DFT results

With MACE-MPA-0 (machine-learned potential), we obtain for FeCoPd (I4mm) (remark: doubtful: it relaxed to a cell whose proportions differ from the given one's by over 8%) a C$_{44}$ of 92.71 GPa, a ν$_H$ of 0.334, a polycrystalline P-wave velocity of 4.952 km s⁻¹, a speed of sound (shear waves, polycrystal) of 2.474 km s⁻¹ and a Debye temperature from elastic constants of 351.0 K. Calculations on CePt$_2$Si$_2$ (P4/nmm) with DFT-PBE yield an atomic volume of 18 Å³ per atom. Calculations on HfZr$_2$SiO$_8$ (Pmm2) with HSEsol yield a calculated bandgap of 3.0 eV. Calculations on Sc$_2$CuO$_4$ (R3m) with DFT-PBEsol (remark: doubtful) yield a DOS within ~0.2 eV of E$_F$ of 0.265 states/eV per atom and a highest spin moment of any atom of 0.593 Bohr magnetons. Calculations on Fe (I4/mmm) with DFT-PBE yield a lattice constant a of 2.421 Å, a length of lattice vector c of 3.683 Å, a ρ of 8.594 g/cm3 and a mean distance to the closest neighbouring atom of 2.421 Å. Experiment gives Fe (phase not stated) a density of 7900 kg/m³ (100 K). Calculations on NbSn$_3$S$_6$Se$_2$ (Cm) with MACE-MPA-0 (machine-learned potential) yield a bulk elastic modulus of 34 GPa. With DFT (r2SCAN), we obtain for ordered In$_{0.5}$Al$_{0.5}$N (Cm) an atomic volume of 13 Å³ per atom. With DFT-PBEsol, we obtain for a free-standing 2D crystal of ordered PbS$_{0.5}$Se$_{0.5}$ (remark: doubtful) an EA of 3.1 eV. Calculations on Cd$_2$ZnS$_3$ (I-4m2) with DFT-PBE yield an atomic volume of 24 Å³ per atom. With DFT (LDA), we obtain for RbBi$_2$ (Fd-3m) a bulk elastic modulus of 35 GPa. With DFT-PBEsol, we obtain for Y$_2$Ga$_3$N$_5$ (I4/mmm) (remark: without LO-TO splitting) a highest-frequency Γ mode without LO–TO splitting of 780 cm^-1. With PBE+U, we obtain for Ag$_2$FeGeO$_4$ (Pc) a lattice constant a of 5.670 Å, a b of 5.862 Å, a length of lattice vector c of 8.869 Å and an angle between the a and c axes of the conventional cell of 127.3 °. Calculations on a free-standing 2D crystal of ordered SnS$_{0.5}$Se$_{0.5}$ (+2.4% uniaxial strain along the shortest lattice vector, other dimensions fixed) with SCAN yield a valence band maximum below the vacuum level of 4.6 eV. With rigid-ion Morse (force field), we obtain for CuAlO2 (I-42d) (+2.4% biaxial strain in the (001) plane) an atomic volume of 9 Å³ per atom. In experiments on unstrained CuAlO2 (R-3m), the volume is 10.04 Å³/atom (diffraction). With HSE06@PBE, we obtain for LiZnPS$_4$ (I-4) (at a pressure of 1 GPa) a calculated minimum direct band gap of 4.164 eV. With DFT-PBEsol, we obtain for YSc$_2$InN$_4$ (R-3m) (uniaxial strain ε = -2.4% along [0001]) an ε$_s$ of 48. Calculations on CdMn2ZnS4 (Pm) with DFT-PBE (remark: not the ground state) yield an atomic volume of 23 Å³ per atom. With DFT-PBEsol, we obtain for Na2MgSn (P63/mmc) (+1% uniaxial strain along [0001]) (remark: without LO-TO splitting) a highest-frequency Γ mode without LO–TO splitting of 210 cm^-1. With DFT-PBE, we obtain for ordered Sc$_{0.8}$In$_{0.2}$N (I4/m) (biaxial ε$_∥$ = -2.4%, (100) plane) a length of lattice vector c of 4.440 Å, a ρ of 5.280 g/cm3, a mean distance to the closest neighbouring atom of 2.194 Å, a minimum distance from Sc to its nearest neighbors of 2.163 Å, a longest center-to-vertex distance in the Sc coordination polyhedron of 2.341 Å and a (100) out-of-plane strain of 1.676 %. Calculations on LiCa$_3$MgB$_3$N$_6$ (R-3m) (biaxial ε$_∥$ = +1.2%, (0001) plane) with DFT (r2SCAN) yield an ε$_s$ of 17. With DFT (r2SCAN), we obtain for ordered GeSe$_{0.5}$Te$_{0.5}$ (Cm) (uniaxial [010] strain of +1.5%, laterally clamped) an energy difference ΔE with respect to the unstrained lattice of 1.556 meV/atom and a σ (uniaxial, tension positive) of 1.365 GPa. With DFT-PBE, we obtain for Sr2TiMnO6 (P4/mmm) (+2.4% uniaxial strain along [110]) (remark: not the ground state) a magnetic moment of 0.3 μ_B/atom. Calculations on C11b WSi$_2$ with DFT-PBE yield a DOS within ~0.2 eV of E$_F$ of 0.090 states/eV per atom. With DFT (r2SCAN), we obtain for AuCu$_2$Sn (P-6m2) a DOS within ~0.2 eV of E$_F$ of 0.391 states/eV per atom and a mean carrier speed at the Fermi energy of 10.20 10⁵ m/s. Calculations on MgZn4S5 (R3m) with PET-OMAD-S (machine-learned potential) yield an atomic volume of 20 Å³ per atom. Calculations on Be$_3$ZnO$_4$ (I-42m) with DFT-PBEsol yield a minimum optical phonon frequency ω$_{min}$ at the Γ point (imaginary modes negative) of 244.2 cm^-1, a ⟨ε$_∞$⟩ of 3.479, a polarization-averaged long-wavelength refractive index of 1.865 and a double refraction (n$_e$ − n$_o$) of -0.005. Calculations on ordered ZnSi$_{0.25}$Ge$_{0.75}$N$_2$ (P1) (uniaxial strain ε = +2.4% along [010]) with DFT-PBE yield a hole conductivity effective mass (directional harmonic mean) of 1.159 m₀, an energy difference ΔE with respect to the unstrained lattice of 3.960 meV/atom and a σ (uniaxial, tension positive) of 4.417 GPa. Calculations on MoSeS (P-3m1) (+1.6% biaxial strain in the (0001) plane) with rev-vdW-DF2 yield an atomic volume of 20 Å³ per atom. Calculations on ordered Hf$_{0.25}$Zr$_{0.5}$Ti$_{0.25}$O$_2$ (P-4m2) with GW (G₀W₀@PBE) yield a calculated minimum direct band gap of 3.834 eV. Calculations on ScInAlN$_3$ (I4mm) (biaxial ε$_∥$ = +1%, (001) plane) with DFT-PBE yield a calculated minimum direct band gap of 0.967 eV. With RPBE, we obtain for stannite Cu$_2$MnSnSe$_4$ (I-42m) a calculated bandgap of 0.0 eV. Experimentally, Cu2MnSnSe4 (kesterite, I-4) has a band gap of 0.88 eV (direct). With DFT-PBEsol, we obtain for W2Ni3Si (P63/mmc) (-0.5% uniaxial strain along [0001]) a DOS within ~0.4 eV of E$_F$ of 0.946 states/eV per atom.